Crystal, Space group, lab value, Functional, Remark, Result
C3SnSr2, #2, -, r2SCAN+rVV10, the magnetic order is undecided, maximum local moment m_max 0.06 μ_B; spontaneous magnetization 0.02 T; absolute value of the spin polarization at EF 2 %
Ta4SnAs5, Cm, -, r2SCAN+rVV10, -, density 10.82 g/cm³; energy above the convex hull of competing phases 40 meV/atom; cohesive energy (E_coh) 5.74 eV atom⁻¹; total DOS at the Fermi energy 0.18 per eV per atom
BNPa, #63, -, r²SCAN, -, ΔEf -1.34 eV atom⁻¹
cubic K2SiF6, Fm-3m, "optical gap 9.6 eV (powder, 7.3 K, exciton peak in synchrotron VUV luminescence excitation spectrum)", G0W0 from r2SCAN, -, smallest vertical quasi-particle gap at the G₀W₀ level with an r²SCAN reference 12.97 eV; G₀W₀/r²SCAN gap difference Eg(direct) − Eg(fundamental) 0.00 eV